Computed values

Task: estimate the r2SCAN meta-GGA result for EuMgAsF (P4/nmm).
Answer: density 5.55 g/cm³, energy above competing phases 22 meV/atom, cohesive energy 4.14 eV/atom and states at Fermi level 0.05 per eV per atom

Task: estimate the DD-RSH-CAM result for tetragonal MgH₅B (I-4, no. 82).
Answer: computed excess of the least direct gap over the band gap by DD-RSH-CAM 0.08 eV

Q: What does an independent-particle absorption spectrum (PBE, shifted to HSE06's gap) give for monoclinic thulia (C2/m, no. 12) (gap: HSE06, wavelength: 589, thickness: 500) (remark: 4f levels left out)?
A: The computed height of the onset of absorption above the band gap is 0.27 eV, the spread of the onset of absorption between polarisations is 0.33 eV, the absorption coefficient at 589 nm is 0.00 per μm, the limiting solar efficiency of a film 500 nm thick is 0.0 %, the refractive index at 589 nm is 2.00 and the birefringence at 589 nm is 0.039.
In the lab, Tm2O3 (C2/m) shows a refractive index of 2.015 (B-type, at 589 nm, only one index listed).

Q: What does r2SCAN meta-GGA give for monoclinic NbCr₃Ag₂S₈ (C2, no. 5)?
A: The formation energy is -0.87 eV/atom.

Q: What does r2SCAN+rVV10 give for monoclinic Tl₃K₂I₅ (C2/m, no. 12)?
A: The density is 4.71 g/cm³, the energy above competing phases is 64 meV/atom and the cohesive energy is 2.66 eV/atom.

Task: estimate the DFT (PBE) result for hexagonal AuCaP (P6₃/mmc, no. 194).
Answer: volume 21.2 Å³/atom
In experiments on it, the volume is 20.47 Å³/atom (diffraction).

Q: What does r2SCAN meta-GGA give for cubic Be₁₆Co₆V (Fd-3m, no. 227)?
A: The computed band gap is 0.00 eV.

Task: estimate the r2SCAN+U result for LiNi4O5 (I4/m) (element: Li).
Answer: mean binding energy of the Li 4.29 eV per atom, mean voltage for removing all the Li 4.29 V, swelling with the Li, against the emptied crystal 3.0 %, energy above rivals with all the Li removed 101 meV per atom and mean voltage of taking out all its Li 4.29 V

Q: What does r2SCAN meta-GGA give for Pt5AlSb (P4/mmm)?
A: The volume is 16.4 Å³/atom.

Q: What does r2SCAN meta-GGA give for LiGaSe2 (Pna21)?
A: The net magnetic moment is 0.00 μB/atom.

Task: estimate the r2SCAN+rVV10 result for orthorhombic PbLiCl₃ (Pnma, no. 62).
Answer: volume 23.5 Å³/atom

Q: What does r2SCAN+D3 give for monoclinic ScCs₂SbTe₄ (P2/m, no. 10)?
A: The volume is 37.3 Å³/atom.